DFT results

At the DFT (PBEsol) level, BaSr2Pd2 [Cmc21, #36] shows an average volume per atom of 32.7 Å^3/atom.
According to SevenNet-0 (machine-learned potential), Cs2Na2Mg3CdSb4 [Cm, #8] has an average volume per atom of 34.3 Å^3/atom.
According to SevenNet-0 (machine-learned potential), Cs2NiPdC4N4Br2 [I4/mmm] has an average volume per atom of 23.4 Å^3/atom.
According to HSE06 hybrid DFT, Fr2NiHF3 [Fmm2, #42] has an average volume per atom of 25.6 Å^3/atom.
According to PET-OMat-S (machine-learned potential), PdPtNi3GeSi3 [Pm] has an average volume per atom of 13.3 Å^3/atom.
At the HSE06+D3 level, BiSbSeTe2 [P2/m, #10] shows an average volume per atom of 31.5 Å^3/atom.
At the r2SCAN+D3(BJ)-ATM+SOC level, Cs3Rb2CuSb2 [R-3m, #166] shows an average volume per atom of 41.2 Å^3/atom.
At the DFT (PBEsol) level, ScAuSi [P-6m2, #187] shows an average volume per atom of 17.3 Å^3/atom. Measurements on it find a volume of 17.42 Å³/atom (diffraction).
At the PET-MAD-S 1.6 (machine-learned potential) level, Hf3PtCu2Zn3 [P-62m, #189] (remark: doubtful: it relaxed to a cell whose proportions differ from the given one's by over 8%) shows an average volume per atom of 16.2 Å^3/atom.
According to DFT-LDA, Y6AgAuZn4 [I4/mmm] has an average volume per atom of 21.2 Å^3/atom.
At the HSE06 hybrid DFT level, Hf2N2Se [Immm, #71] shows an average volume per atom of 17.5 Å^3/atom.
At the SG4 level, Cu4InSn2Bi [Pmm2, #25] shows an average volume per atom of 18.8 Å^3/atom.